DFT results

In the lab, ZnS (F-43m) shows a formation enthalpy of -206 kJ/mol (298 K, thermochemical tables). zinc-blende ZnS (space group F-43m) was studied in RPBE (remark: doubtful: it includes the strain energy of another functional's geometry), where its formation enthalpy equals -0.75 eV/atom.